Benchmark for C3H10N2TeZn (Pbcm)

### Volume
| source | value | notes |
|---|---|---|
| r2SCAN+rVV10 | 10.26 Å³/atom | calculated |
| lab | 10.63 Å³/atom | 293 K, diffraction |